DFT results

NaCl-type barium sulphide, uniaxial ε_[110] = +2%, ε⊥ = 0
functional: AM05
remark: without LO-TO splitting
top zone-centre optical mode: 153 cm⁻¹
lab value: unstrained BaS (Fm-3m): highest zone-centre phonon = 150 cm⁻¹ (infrared reflection TO mode)

monoclinic TiNiGe2Si2 in No. 5
functional: PET-OMat-S (machine-learned potential)
remark: without LO-TO splitting
top zone-centre optical mode: 398 cm⁻¹

Ge2Si in C2/m
functional: GFN1-xTB (tight binding)
remark: without LO-TO splitting
top zone-centre optical mode: 385 cm⁻¹

trigonal ordered Si0.5Ge0.5 in No. 164, +4.5% biaxial strain parallel to (0001)
functional: PBE
remark: without LO-TO splitting
top zone-centre optical mode: 408 cm⁻¹
lab value: Si0.5Ge0.5 (diamond-type random alloy, Fd-3m): highest zone-centre phonon = 490 cm⁻¹ (film, 300 K, Raman scattering)

2H-silver gallium oxide
functional: PBE
remark: without LO-TO splitting
top zone-centre optical mode: 652 cm⁻¹
lab value: AgGaO2 (3-layer polytype, R-3m): highest zone-centre phonon = 674 cm⁻¹ (powder, Raman)

tetragonal Li4PbSe2I2 in No. 123, uniaxial strain ∥ [100]: +2.4%
functional: PBE
remark: without LO-TO splitting
top zone-centre optical mode: 410 cm⁻¹

RuIr in Pm-3m
functional: r2SCAN
remark: doubtful; without LO-TO splitting
top zone-centre optical mode: 133 cm⁻¹

NiO in P42/mmc, -2% uniaxial strain along [100]
functional: r2SCAN
remark: without LO-TO splitting
top zone-centre optical mode: 703 cm⁻¹
lab value: unstrained NiO (R-3m): highest zone-centre phonon = 398.6 cm⁻¹ (295 K, infrared reflectivity)

orthorhombic FeCoPd2 in No. 65
functional: EAM (force field)
remark: without LO-TO splitting
top zone-centre optical mode: 255 cm⁻¹

hexagonal titanium aluminide in No. 187, at 8 gigapascals
functional: AM05
remark: without LO-TO splitting
top zone-centre optical mode: 384 cm⁻¹

rhombohedral PbSnCTe in No. 160
functional: rVV10
remark: without LO-TO splitting
top zone-centre optical mode: 526 cm⁻¹

monoclinic ordered Hf0.5Ti0.5VO4 in No. 3
functional: MACE-MPA-0 (machine-learned potential)
remark: without LO-TO splitting
top zone-centre optical mode: 750 cm⁻¹

rhombohedral ordered ZnSn0.5Ge0.5O3 in No. 146
functional: MACE-MPA-0 (machine-learned potential)
remark: without LO-TO splitting
top zone-centre optical mode: 665 cm⁻¹

carbon, 2D form, uniaxially strained in-plane by +4%, normal to a shortest lattice vector
functional: PBEsol
remark: doubtful; without LO-TO splitting
top zone-centre optical mode: 1528 cm⁻¹

rhombohedral Zr4MoN5 in No. 166
functional: MACE-MPA-0 (machine-learned potential)
remark: without LO-TO splitting
top zone-centre optical mode: 458 cm⁻¹

trigonal Cs2HfVBr6 in No. 164
functional: PET-OMat-S (machine-learned potential)
remark: without LO-TO splitting
top zone-centre optical mode: 198 cm⁻¹

tetragonal TiCo2Al2 in No. 139
functional: PBE
remark: without LO-TO splitting
top zone-centre optical mode: 321 cm⁻¹

AlB3As2P2 in Pmm2
functional: GFN1-xTB (tight binding)
remark: without LO-TO splitting
top zone-centre optical mode: 935 cm⁻¹

tetragonal ordered Ta0.5Nb0.5Ru in No. 123
functional: PBEsol
remark: without LO-TO splitting
top zone-centre optical mode: 204 cm⁻¹

Ba2ZnMoO6 in Fm-3m, at 16 GPa
functional: PBE
remark: without LO-TO splitting
top zone-centre optical mode: 828 cm⁻¹
lab value: Ba2ZnMoO6 (Fm-3m) at ambient pressure: highest zone-centre phonon = 785 cm⁻¹ (powder, Raman)

Cd5HgS5Se in P3m1
functional: PET-OMAD-S (machine-learned potential)
remark: without LO-TO splitting
top zone-centre optical mode: 290 cm⁻¹

trigonal ordered CuGa0.5Al0.5O2 in No. 164, ε_biax = +3% in the (0001) plane, all other strains zero
functional: PBE
remark: without LO-TO splitting
top zone-centre optical mode: 709 cm⁻¹

cubic LiAg2Sb in No. 225
functional: WC
remark: without LO-TO splitting
top zone-centre optical mode: 254 cm⁻¹

MgAuP in P-62m
functional: LDA
remark: without LO-TO splitting
top zone-centre optical mode: 329 cm⁻¹